Calculated properties

- barium magnesium tin antimonide Ba2Mg4Sn3Sb (P-4m2), Bi_Sb, 1/4 substitution: rev-vdW-DF2 (remark: doubtful: it includes the strain energy of another functional's geometry) ΔE_sub 0.2 eV
- ScIn2N3 (P-3m1), (10-10) surface, 5.6 Å film: SCAN+rVV10 (remark: doubtful: it includes the strain energy of another functional's geometry) specific surface energy 2.8 J m⁻²
- scandium rhodium silicide ScRh2Si2 (I4/mmm), (100) facet, thickness t = 3.9 Å: PBEsol+DMFT maximum long-time d-shell magnetic moment in the paramagnetic phase 0.041 μ_B, maximum instantaneous local moment of a d shell 1.141 μ_B, mass enhancement factor 1.036
- Ta2Se (P4/nmm): r²SCAN+D3(BJ) unit-cell edge length a 3.364 Å, lattice parameter c 9.906 Å; vs measured: a = 3.375, c = 9.832 Å (diffraction)
- Ca-Zn-Ga compound Ca5Zn4Ga (P4/mmm), (101) facet, thickness t = 3.5 Å: GGA-PBEsol (remark: doubtful) mean density of states in a window of roughly ±0.2 eV centred on EF 1.043 states/eV per atom
- Ta2Ni3Zn (P63/mmc), Mo substituting for Ta, 1 in 12: HSE (remark: doubtful: the cells may differ in a second way, such as a distortion that only some of them made, so their differences needn't come from the stated change) mean density of states in a window of roughly ±0.4 eV centred on EF 0.662 states/eV per atom
- α-Y2NCl3, neutral V_N, simulation box of 24 atoms: r²SCAN net spin magnetization integrated over the cell 1 μ_B, maximum spin magnetic moment on a single atom 0.103 μ_B
- scandium manganese phosphide ScMn4P2 (P4_2/mnm), (001) facet, thickness t = 9.1 Å: r²SCAN-L (remark: doubtful) work function 4.3 eV
- Zr4NbCN4 (R-3m), neutral B_i, simulation box of 30 atoms: r²SCAN max. displacement of host atoms 0.529 Å
- Ga6N4PAs (P3m1), neutral Ga_i, 36-site supercell, all Δμ = 0 relative to the elemental phases: GGA-PBEsol (remark: doubtful: the cell, or its vacuum, may be too small for this result) formation enthalpy 1.3 eV
- Mg-Ag-Cu compound Mg2Ag5Cu (Pbam), Au_Mg, 1/8 substitution: r²SCAN unit-cell edge length a 5.768 Å, lattice parameter b 11.40 Å, lattice parameter c 4.066 Å, average of the 12 shortest interatomic distances from the doping site 2.875 Å, change in cell volume per atom -0.107 %
- Fe6GaGe (P-6m2): GGA-PBEsol mean density of states in a window of roughly ±0.4 eV centred on EF 0.799 states/eV per atom, spin polarization near EF -11.01 %, maximum spin magnetic moment on a single atom 2.154 μ_B
- Ag2B2MnO6 (R-3), Ge_B, 1/8 substitution: r²SCAN net spin magnetization integrated over the cell 13 μ_B
- BaMgBi2 (P4/nmm): MACE-MPA-0 (machine-learned potential) formation energy from the elements -0.6 eV per atom
- barium lanthanum oxide Ba3LaO4 (C2/m), (010) facet, thickness t = 3.8 Å: vdW-DF-cx mean density of states in a window of roughly ±0.2 eV centred on EF 0.347 states/eV per atom
- sodium thioarsenate (Pmn2_1): TPSS calculated E_gap 2.6 eV
- hafnium trisulfide (P2_1/m), Nb_Hf, 1/12 substitution: OFR2 (remark: doubtful: it includes the strain energy of another functional's geometry) ΔE_sub 1.9 eV
- TiVO4 (Pca21): mBEEF (remark: doubtful: it includes the strain energy of another functional's geometry) formation energy from the elements -2.9 eV per atom
- WPd3Cu2 (P4/mmm), (110) surface, 5.9 Å film: r²SCAN mean density of states in a window of roughly ±0.2 eV centred on EF 0.539 states/eV per atom
- nickel dioxide (P6_3mc): r²SCAN+rVV10 effective mass of electrons 0.82 m_0
- Zr-Nb-Pt compound Zr5NbPt2 (P-4m2): HSE mean density of states in a window of roughly ±0.4 eV centred on EF 0.635 states/eV per atom
- AlB2N3, O_N in a sheet, dopant: O, 16.7%: r²SCAN net spin magnetization integrated over the cell 1 μ_B, maximum spin magnetic moment on a single atom 0.119 μ_B
- Pd-Ag compound Pd5Ag2 (C2/c), (110) facet, thickness t = 9.0 Å: EAM (force field) specific surface energy 1.5 J m⁻²
- ruthenium bismuth oxide Ru2BiO6 (P-31m), (11-20) facet, thickness t = 7.8 Å: r²SCAN work function 5.4 eV
- Ir-Sn compound Ir3Sn4 (R-3m): r²SCAN mean density of states in a window of roughly ±0.2 eV centred on EF 0.385 states/eV per atom
- Zr-Pt-Pd-Zn compound Zr3Pt2PdZn3 (P-62m), (10-10) facet, thickness t = 12.4 Å: DFT-LDA work function 3.8 eV
- hafnium iridium germanide HfIrGe (Pnma): r²SCAN+D3(BJ)+SOC mean density of states in a window of roughly ±0.4 eV centred on EF 0.500 states/eV per atom
- Hf-Ru-Co-Rh compound Hf8Ru2CoRh (I4/mmm): r²SCAN atomic volume 18 Å^3/atom
- RbBr2Cl (Cm), (010) surface, 7.7 Å film: r²SCAN (remark: doubtful: it includes the strain energy of another functional's geometry) specific surface energy 0.1 J m⁻²
- gold tin antimonide AuSn3Sb2 (I4/mmm), Ge_Sn (next to 4 Au and 2 Sb), 1/15 substitution: r²SCAN mean density of states in a window of roughly ±0.4 eV centred on EF 0.426 states/eV per atom
- barium platinum silicide Ba2PtSi (R3m), neutral Pt_Si, simulation box of 28 atoms: HSE mean density of states in a window of roughly ±0.4 eV centred on EF 0.655 states/eV per atom
- Rh6In3B2Sn2 (P-62m), neutral In_Sn, simulation box of 26 atoms: r²SCAN mean radial displacement of the defect's first coordination shell (positive outward) 0.028 Å, max. displacement of host atoms 0.033 Å